First-principles data

Task: estimate the WC result for trigonal TiV3C2 [P3m1].
Answer: electronic DOS in a window of about ±0.2 eV centered on the Fermi energy 0.817 states/eV per atom

Task: estimate the HISS result for SrMgZnGa2 [I-4m2].
Answer: electronic DOS in a window of about ±0.2 eV centered on the Fermi energy 0.347 states/eV per atom

Q: What does r2SCAN0 give for FeSi-type RuGe (-3% [001] uniaxial strain, lateral dimensions fixed) (remark: doubtful)?
A: The theoretical direct band gap is 1.356 eV.
Measurements on unstrained RuGe (B20 cubic, P213) find a band gap of 0.15 eV (ceramic, electrical resistivity).

Q: What does HSE03 give for hexagonal InCu [P6_3/mmc]?
A: The theoretical band gap Eg is 0.00 eV.

Task: estimate the AM05 result for cubic ordered CaSi0.5Ge0.5O3 [Fm-3m].
Answer: bulk elastic modulus 212 GPa

Q: What does PBEsol on HSE06 bands+SOC give for rhombohedral ordered Sc0.25In0.5Al0.25N [R3m]?
A: The isotropic average of the electron mobility at T = 300 K is 339.5 cm²/Vs, the in-plane (basal) electron mobility at 300 K is 336.5 cm²/Vs, the electron mobility along the c axis at 300 K is 345.4 cm²/Vs, the isotropically averaged hole mobility (T = 300 K) is 49.15 cm²/Vs, the basal-plane μp at 300 K is 42.82 cm²/Vs and the c-axis hole mobility at 300 K is 61.80 cm²/Vs.

Task: estimate the DFT (PBEsol) result for orthorhombic MgZr2Ta [Cmmm] (remark: without LO-TO splitting).
Answer: ω_max(Γ) 224 1/cm

Q: What does HSE06+D3(BJ) give for Pt3TeS2Se3 [Cm]?
A: The theoretical band gap Eg is 0.00 eV.

Q: What does MACE-MPA-0+D3(BJ) (machine-learned potential) give for orthorhombic ordered Ga0.4Al0.6As0.6Sb0.4 [Imm2] (+3% equibiaxial strain in (001)) (remark: without LO-TO splitting)?
A: The ω_max(Γ) is 333 1/cm.

Task: estimate the PET-OMAD-S (machine-learned potential) result for tetragonal KLiTe [P4/nmm].
Answer: volume per atom 29.0 Å³ per atom
As measured, it has a volume of 30.12 Å³/atom (diffraction).

Q: What does HSE06+D3(BJ) give for orthorhombic Cu2SiO3 [Cmc2_1] (+0.8% equibiaxial strain in (100))?
A: The theoretical band gap Eg is 2.80 eV.

Q: What does DFT (r2SCAN) give for orthorhombic LiYLuF7 [Amm2]?
A: The volume per atom is 16.4 Å³ per atom.

Task: estimate the DFT (PBEsol) result for cubic Nb3Se [Pm-3n].
Answer: a-axis length 5.097 angstrom, density ρ 8.969 g cm⁻³ and mean distance to the closest neighbouring atom 2.624 angstrom

Q: What does vdW-DF3-opt1 give for rhombohedral Ag2SnCl6 [R-3]?
A: The E_form is -0.89 eV atom⁻¹.

Q: What does DFT (PBEsol) give for Cd4SeO3 [Cm]?
A: The volume per atom is 17.3 Å³ per atom.

Q: What does mBJ give for trigonal B2AsP [P3m1] (SL with (m, n) = (1, 1))?
A: The theoretical band gap Eg is 1.70 eV.